First-principles data

According to r2SCAN, Ti3V3GaGe (space group R3) has a density of states within about 0.2 eV of the Fermi level of 1.510 states/eV per atom. At the PBEsol level, monoclinic Pb6S5Se (space group C2/m) (-1.5% (100) biaxial strain) shows a volume of 26 Å³/atom. According to PBEsol, monoclinic B2FeNi (space group P2_1/m) has a density of states within about 0.2 eV of the Fermi level of 0.400 states/eV per atom. At the PBEsol level, CNb2Sb MAX phase shows a lowest optical phonon at the zone centre (negative if imaginary) of 85.17 cm⁻¹. According to r2SCAN, trigonal SSe3Zr2 (space group P3m1) has a calculated band gap of 0.5 eV. According to PBEsol, rhombohedral CoIr (space group R-3m) (-1% (0001) biaxial strain) has a volume of 12 Å³/atom. At the SevenNet-l3i5 (machine-learned potential) level, cubic Ca2MnO6Ti (space group Fm-3m) (remark: not the ground state) shows a shear modulus (Hill average) of 90.04 GPa, a Young's modulus (Hill average) of 229.5 GPa, an elastic constant C11 of 294.9 GPa, an elastic constant C12 of 107.2 GPa, an elastic constant C44 of 87.58 GPa and a Poisson's ratio (Hill average) of 0.275. At the PBE level, wurtzite AlSb (space group P63mc) (-1% biaxial strain in the (10-10) plane) shows a volume of 30 Å³/atom. Measurements on unstrained AlSb (F-43m) find a volume of 28.86 Å³/atom (diffraction). According to PBEsol, orthorhombic Fe3Ni3Pt2 (space group Pmmm) (+1% (010) biaxial strain) has a longest distance from Pt to its first shell of neighbours of 2.595 Å and a strain normal to the (010) plane of -1.060 %. According to PBEsol, Bi2O2Se (space group I4/mmm) (-0.8% biaxial strain in the (001) plane) has an energy relative to the unstrained cell of 1.699 meV/atom and a mean in-plane stress, positive in tension of -1.709 GPa. At the PBEsol level, trigonal ClGe2Sc3 (space group P-3m1) shows a formation energy of -1.0 eV/atom. According to PBEsol, trigonal CdMgO3Zn (space group P3m1) has a shear modulus (Hill average) of 27.66 GPa, a Young's modulus (Hill average) of 76.94 GPa, an elastic constant C11 of 155.6 GPa, an elastic constant C12 of 92.81 GPa, an elastic constant C13 of 96.75 GPa and an elastic constant C33 of 179.8 GPa. At the CHGNet 0.3.0 (machine-learned potential) level, tetragonal Be2PtRu (space group P4/mmm) (8 GPa) shows a volume of 11 Å³/atom. According to GFN1-xTB (tight binding), alpha-Ti (space group P63/mmc) (+0.5% biaxial strain in the (0001) plane) has a lowest optical phonon at the zone centre (negative if imaginary) of 152.8 cm⁻¹. At the optB88-vdW level, orthorhombic CHf2N (space group Pmmn) (-0.8% (100) biaxial strain) shows a density of states within about 0.2 eV of the Fermi level of 0.189 states/eV per atom, an energy relative to the unstrained cell of 2.828 meV/atom and a mean in-plane stress, positive in tension of -4.783 GPa. According to PET-OMAD-S (machine-learned potential), zinc-blende cadmium sulfide (space group F-43m) (biaxially strained by -1.5% in the (110) plane, cell otherwise fixed) has an energy relative to the unstrained cell of 4.720 meV/atom and a mean in-plane stress, positive in tension of -2.108 GPa. According to MS2, tetragonal La2NiO6V (space group P4/mmm) has a density of states within about 0.2 eV of the Fermi level of 0.237 states/eV per atom, a spin polarisation near the Fermi level of 99.87 % and a largest spin moment on one atom of 1.421 μB. At the PBE+D3(BJ) level, hexagonal MoS4Ta (space group P-6m2) shows a density of 6.217 g/cm³, a mean distance to the nearest neighbour of 2.433 Å, a lattice constant a of 3.227 Å, a lattice constant c of 12.00 Å and a mean distance from the Ta site to its 6 nearest neighbours of 2.450 Å. At the r2SCAN level, orthorhombic CuInSb2Zn (space group Pmmm) (remark: doubtful) shows a density of states at the Fermi level of 0.448 states/eV per atom. At the LDA level, rhombohedral Ca2Hg3Si (space group R-3m) (remark: doubtful: it includes the strain energy of another functional's geometry) shows a formation energy of -0.3 eV/atom. At the PBEsol level, orthorhombic Al4AsP2Sb (space group Pmm2) (4 GPa) shows a longest distance from Sb to its first shell of neighbours of 2.573 Å and a change in volume of -4.810 %. According to PBEsol, monoclinic GaIn2N4Y (space group Pm) has a hole mass (harmonic mean over directions) of 1.908 m_e, a shear modulus (Hill average) of 47.44 GPa, a Young's modulus (Hill average) of 127.5 GPa, a Poisson's ratio (Hill average) of 0.344 and a longitudinal speed of sound in a polycrystal of 5.672 km/s. According to PBEsol+D3(BJ), orthorhombic BGa2P3 (space group Imm2) (+1.5% (001) biaxial strain) has a hole mass (harmonic mean over directions) of 0.241 m_e. According to RPBE, tetragonal GaLiP2Sr (space group I-4m2) has a hole mass (harmonic mean over directions) of 0.373 m_e.